First-principles data

[DFT (PBE)] CaFeSi2O6 (C2/c, monoclinic): volume = 11.5 Å³/atom; vs measured: volume 11.27 Å³/atom (298 K, diffraction)
[r2SCAN+rVV10] CrTeI (Pmma, orthorhombic): density = 5.82 g/cm³, energy above competing phases = 67 meV/atom, cohesive energy = 3.04 eV/atom, states at Fermi level = 0.15 per eV per atom
[DFT (r2SCAN)] Ba3Ho4O9 (R3, rhombohedral): formation energy = -3.52 eV/atom
[DFT (PBE)] silicon carbide (Cmc2_1, orthorhombic): calculated least direct gap = 2.76 eV; vs measured: SiC (3C, F-43m): smallest direct gap 6.0 eV (298 K)
[r2SCAN+U] MnMo2O7 (R-3m) (remark: the magnetic order is undecided): largest atomic moment = 4.21 μB, magnetisation = 0.27 T, lead of parallel spins over the best other order = -0.2 meV per magnetic atom
[hybrid DFT (HSE06)] AuP (Imma, orthorhombic): calculated least direct gap = 1.29 eV
[r2SCAN+D4] (C2Cl6)(Cl2)2(NH3)2 (P-3m1): calculated band gap = 3.16 eV
[DFT (PBE)] Sb5As3O12 (P1, triclinic): formation energy = -1.25 eV/atom
[DFT (r2SCAN)] MnGaAs2 (I-42d, tetragonal): volume = 23.1 Å³/atom
[hybrid DFT (HSE06)] reidite (ZrSiO4) (I41/a): calculated least direct gap = 6.14 eV, density = 5.19 g/cm³, energy above competing phases = 78 meV/atom; vs measured: density 5.16 g/cm³ (reidite, scheelite type)
[DFT (r2SCAN)] KAuO2 (Cmce): net magnetic moment = 0.00 μB/atom
[DFT (r2SCAN)] CeOs3Al2 (P-3m1, trigonal): volume = 15.8 Å³/atom